{"formula": "InCuSeS", "sg": "I2_12_12_1", "xc": "r²SCAN+rVV10", "shear elastic modulus [GPa]": 25, "tensile modulus [GPa]": 66}
{"formula": "Ca2GdO3", "sg": "Immm", "xc": "HSE06 hybrid DFT", "calculated band gap E_g [eV]": 0.00}
{"formula": "PbSnTeSe", "sg": "R3m", "xc": "HSEsol", "calculated band gap E_g [eV]": 0.32}
{"formula": "Ta2MgO6", "sg": "Pbcn", "case": "neutral oxygen vacancy (V_O), at the O-rich extreme", "xc": "r2SCAN meta-GGA", "E_form [eV]": 6.50}
{"formula": "Cu2SiSeS2", "sg": "Cmc2_1", "xc": "r2SCAN meta-GGA", "average volume per atom [Å3/atom]": 18.5}
{"formula": "Nb7TaZn16N24", "sg": "Pm", "xc": "r²SCANh", "magnetic moment per atom [Bohr magnetons per atom]": 0.00}
{"formula": "CdC4HO4N3·2H2O", "sg": "P2_1/c", "xc": "r²SCAN+rVV10", "shear elastic modulus [GPa]": 11, "tensile modulus [GPa]": 30}
{"formula": "Ag3Pd4(017) surface", "sg": "Immm", "xc": "r2SCAN meta-GGA", "surface energy per unit area [J/m²]": 1.25}
{"formula": "CoGe15Te8Se8", "sg": "P1", "xc": "r2SCAN meta-GGA", "shear elastic modulus [GPa]": 18, "tensile modulus [GPa]": 44}
{"formula": "InZr3C2", "sg": "P6_3/mmc", "case": "face: (0 0 1)", "xc": "r²SCAN, with faces that a learned potential relaxed and DFT didn't", "E_f (5 nm NP, from slabs relaxed by MLIP, not DFT) [eV atom⁻¹]": -0.613}
{"formula": "IrCaO3(010) surface", "sg": "Pnma", "xc": "r2SCAN meta-GGA", "surface energy per unit area [J/m²]": 1.42}
{"formula": "Zr3Ca2O8", "sg": "C2/m", "case": "interstitial fluorine atom (F_i)", "xc": "r2SCAN meta-GGA", "binding energy of a single interstitial F atom [eV]": 0.87, "V(host + one F atom) − V(host) [Å³]": 5.7, "net spin moment change of the simulation cell after inserting one fluorine atom [μB]": 1}
{"formula": "CrB-type SrSi", "xc": "r²SCAN+rVV10", "enthalpy of formation [eV atom⁻¹]": -0.57, "experiment": "formation enthalpy -103.4 kJ/mol (powder, 298 K, Knudsen effusion mass spectrometry and weight loss)"}
{"formula": "TiHf4N4", "sg": "I4/m", "xc": "r2SCAN meta-GGA", "average volume per atom [Å3/atom]": 12.4}
{"formula": "Ag8Al7O16As", "sg": "P1", "xc": "r²SCANh", "enthalpy of formation [eV atom⁻¹]": -1.93}
{"formula": "RuZrSb", "sg": "F-43m", "xc": "r2SCAN meta-GGA", "volumetric mass density [g/cm³]": 8.28, "E_hull (compound itself excluded from the hull) [meV atom⁻¹]": 60, "cohesive energy [eV atom⁻¹]": 5.49, "Fermi-level density of states [per eV per atom]": 1.32}